{"formula": "Cs₃Cd₂I₂Br₅", "sg": "I4/mmm, no. 139", "xc": "DFT-PBEsol", "magnetization M [μB per atom]": 0.00}
{"formula": "rock-salt cesium chloride", "xc": "DFT-r2SCAN", "formation energy from the elements [eV atom⁻¹]": -2.24, "lab value": "CsCl (Pm-3m): formation enthalpy -438 kJ/mol (298 K)"}
{"formula": "RbVMoO₆", "sg": "P1, no. 1", "xc": "DFT-r2SCAN", "electronic dielectric constant": 4.73, "lowest optical phonon frequency [cm-1]": 34, "highest Γ-point phonon frequency including LO–TO splitting [cm-1]": 967, "max. principal BEC of Mo [e]": 10.67, "refractive index for light polarised along the slowest principal axis": 2.26}
{"formula": "RbSc(SO₄)₂", "sg": "C2/m, no. 12", "xc": "DFT-r2SCAN", "electronic dielectric constant": 2.52}
{"formula": "double perovskite Ba₂ScTaO₆", "sg": "Fm3̄m, no. 225", "case": "temperature: 300, grain: 20", "xc": "DFT-r2SCAN", "maximum directional lattice thermal conductivity at 300 K from the Boltzmann transport equation with r2SCAN [W/(m·K)]": 7.53, "isotopically pure average lattice thermal conductivity at 300 K (r2SCAN, BTE) [W/(m·K)]": 7.56, "τ_4ph⁻¹/τ_tot⁻¹ for heat-carrying modes (r2SCAN-BTE, T = 300 K) [%]": 8, "Λ_50 at 300 K (phonon BTE, r2SCAN) [nm]": 24.4}
{"formula": "CaSn₂N₂", "sg": "P3̄m1, no. 164", "xc": "DFT-PBEsol", "D_calc [g cm⁻³]": 5.91}
{"formula": "Hg₃GeSeS₄", "sg": "P1, no. 1", "xc": "DFT-r2SCAN", "average volume per atom [Å^3/atom]": 25.6}
{"formula": "RhAuAl₄", "sg": "I4₁/amd, no. 141", "xc": "DFT-r2SCAN", "D_calc [g cm⁻³]": 6.48, "E_compound − E_competing phases [meV atom⁻¹]": 72, "atomisation energy per atom [eV atom⁻¹]": 4.48, "electronic density of states at the Fermi level N(E_F) [per eV per atom]": 0.38}
{"formula": "yttrium tantalate (YTaO₄)", "sg": "Cmc2₁, no. 36", "xc": "r²SCAN, of the electrons alone, at long wavelengths", "real part of the refractive index": 2.103, "Δn": 0.066}
{"formula": "sodium aluminate (NaAlO₂)", "sg": "P4/nmm, no. 129", "xc": "DFT-r2SCAN", "electronic dielectric constant": 2.57, "minimum optical phonon frequency at q = 0 [cm-1]": 156, "highest Γ-point phonon frequency including LO–TO splitting [cm-1]": 975, "summed width of the hyperbolic frequency windows [cm-1]": 421}
{"formula": "BaCuAs", "sg": "P6₃/mmc, no. 194", "xc": "r²SCAN+rVV10", "formation energy from the elements [eV atom⁻¹]": -0.91}
{"formula": "KTl₂Bi", "sg": "Fm3̄m, no. 225", "xc": "r²SCAN+rVV10", "formation energy from the elements [eV atom⁻¹]": -0.24}
{"formula": "scheelite-type sodium periodate", "xc": "r²SCAN, of the electrons alone, at long wavelengths", "real part of the refractive index": 1.728, "Δn": 0.048, "lab value": "refractive index 1.743 (H0_4, tetragonal, at 589 nm, along c)"}
{"formula": "tellurium dioxide (TeO₂)", "sg": "P4̄2₁m, no. 113", "xc": "r²SCAN+D4", "ε_s": 15.6, "lab value": "TeO2 (P41212): static permittivity 23.4 (single crystal, 298 K)"}
{"formula": "HfAuAl", "sg": "Pnma", "xc": "DFT-r2SCAN", "formation energy from the elements [eV atom⁻¹]": -0.59}
{"formula": "matlockite-type SrClF", "sg": "P4/nmm", "xc": "DFT-r2SCAN", "electronic dielectric constant": 2.76, "minimum optical phonon frequency at q = 0 [cm-1]": 107, "highest Γ-point phonon frequency including LO–TO splitting [cm-1]": 376, "average frequency of the IR-active modes [cm-1]": 154, "lab value": "electronic permittivity 2.645 (along c)"}
{"formula": "Lu6YOs3", "sg": "Pmma", "case": "no spin", "xc": "DFT-r2SCAN", "calculated electronic band gap [eV]": 0.00}
{"formula": "SrMgBi₂", "sg": "P4/nmm, no. 129", "xc": "DFT-r2SCAN", "D_calc [g cm⁻³]": 6.82, "E_compound − E_competing phases [meV atom⁻¹]": 17, "atomisation energy per atom [eV atom⁻¹]": 2.74, "electronic density of states at the Fermi level N(E_F) [per eV per atom]": 0.24}
{"formula": "yttrium orthoaluminate (YAlO₃)", "sg": "R3̄c, no. 167", "xc": "DFT-HSE06", "calculated minimum vertical gap between the valence and conduction bands [eV]": 6.80}
{"formula": "GaAsH₂Cl₂", "sg": "Imm2, no. 44", "xc": "r²SCAN+D4", "calculated electronic band gap [eV]": 3.22}
{"formula": "KSnAs", "sg": "Pmn2₁, no. 31", "xc": "DFT-r2SCAN", "formation energy from the elements [eV atom⁻¹]": -0.45}
{"formula": "CsWO₂F₃", "sg": "Imma, no. 74", "xc": "DFT-r2SCAN", "average volume per atom [Å^3/atom]": 18.5}
{"formula": "indium(I) bromide (InBr)", "sg": "Cmcm, no. 63", "xc": "DFT-HSE06", "calculated electronic band gap [eV]": 1.40, "lab value": "band gap 2.13 eV (an indirect exciton gap, at 2 K, by wavelength-modulated absorption, on a single crystal)"}
{"formula": "Li₅NiCuSi₂", "sg": "P3m1, no. 156", "xc": "DFT-r2SCAN", "D_calc [g cm⁻³]": 3.02, "atomisation energy per atom [eV atom⁻¹]": 3.14, "electronic density of states at the Fermi level N(E_F) [per eV per atom]": 0.434}